DFT results

| crystal | space group | system | expt. | theory | remark | theoretical minimum direct energy gap [eV] |
|---|---|---|---|---|---|---|
| Ge<sub>2</sub>STe | Cm, No. 8 | - | - | revPBE | - | 0.765 |
| Li<sub>2</sub>PbGeS<sub>4</sub> | I-42m, No. 121 | (100) face, 16.2 Å film | - | r2SCAN | - | 2.376 |
| InGaZnO<sub>4</sub> | R3m, No. 160 | (11-20) face, 8.2 Å film | bulk InGaZnO4 (R-3m): band gap 3.5 eV (single crystal) | PBE0+D3(BJ)-ATM | - | 4.040 |
| Ti2Pt2GeSi | R3m | (11-20) surface, 8.3 Å film | - | r²SCANh | doubtful: the step to a band edge, which was taken from another method's bands, may not hold here | 0.556 |
| stishovite (SiO2) | P42/mnm | (110) surface, 12.0 Å film | bulk SiO2 (P42/mnm): optical gap 8.75 eV (single crystal, 290 K, optical absorption threshold) | PBE+D3(BJ) | - | 3.907 |
| Sb<sub>6</sub>Se<sub>2</sub>Te<sub>7</sub> | C2/m, No. 12 | two-dimensional (2D) nanosheet, 1 layer | - | LDA | - | 0.838 |
| CdCl<sub>2</sub> | R-3m, No. 166 | two-dimensional (2D) nanosheet, 3 layers | bulk CdCl2 (R-3m): band gap 6.4 eV (single crystal, near-normal-incidence reflectance) | HSE06 | - | 4.853 |
| Ba2CdAs2 | Cmc21 | (100) surface, 9.1 Å film | - | r2SCAN | - | 0.832 |